Calculated properties

formula; space group; case; functional; remark; result; experimental value
wurtzite-derived BeSiN2; -; -0.8% uniaxial strain along [010]; HSE06@PBE; -; calculated band gap 6.5 eV; -
SbScO3; No. 160; -; MACE-MPA-0 (machine-learned potential); -; "elastic constant C44 24.17 GPa; Poisson's ratio (Hill average) 0.310; longitudinal speed of sound in a polycrystal 5.351 km/s; transverse speed of sound in a polycrystal 2.807 km/s; elastic Debye temperature 375.6 K"; -
Sc2O3; No. 12; +3.6% shear strain between [001] and [010]; r²SCAN; -; "mean distance to the nearest neighbour 2.034 Å; shortest distance from Sc to its first shell of neighbours 1.999 Å; longest distance from Sc to its first shell of neighbours 2.382 Å"; -
Co2Fe3Ni2; No. 44; -; MEAM (force field); -; volume 11 Å³/atom; -
Zr2HfS3Te3; No. 8; at 6 GPa; LDA; -; density of states within about 0.2 eV of the Fermi level 0.222 states/eV per atom; -
InSbS2; No. 160; +1.5% biaxial strain in the (0001) plane; rVV10; -; volume 27 Å³/atom; -
Pd2BaS4; No. 11; -; GW (G₀W₀@PBE); -; calculated smallest direct gap 1.736 eV; -
HfTe; No. 129; +1.2% biaxial strain in the (001) plane; rVV10; -; volume 26 Å³/atom; -
CaSb2O4; No. 139; -; PBEsol; doubtful: two programs disagree under PBEsol; energy of formation -1.7 eV/atom; -
BiCuAg; No. 139; -; PBEsol; -; volume 19 Å³/atom; -
Sr3Ga3Ge2TaO14; No. 150; -; WC; doubtful: it includes the strain energy of another functional's geometry; energy of formation -2.5 eV/atom; -
ZnNiO2; Pmmm; -; PET-OMat-S (machine-learned potential); -; "shear modulus (Hill average) 73.02 GPa; Young's modulus (Hill average) 194.1 GPa; highest zone-centre vibration of the computed cell 505.7 cm⁻¹; Poisson's ratio (Hill average) 0.329; longitudinal speed of sound in a polycrystal 6.597 km/s; transverse speed of sound in a polycrystal 3.328 km/s"; -
PtTaSe4; No. 10; -; rev-vdW-DF2; -; volume 23 Å³/atom; -
chalcopyrite ZnSiAs2; -; +3.6% uniaxial strain along [001], other dimensions held; r²SCAN; -; calculated band gap 1.4 eV; unstrained ZnSiAs2 (I-42d): band gap = 1.7 eV
Co2N; P-31m; -; PET-OMat-S (machine-learned potential); -; energy of formation 0.1 eV/atom; -
GaAlCu2Co2Ru2; No. 99; -; HSE06; -; "density of states within about 0.2 eV of the Fermi level 0.365 states/eV per atom; spin polarisation near the Fermi level -44.56 %; largest spin moment on one atom 1.796 μB"; -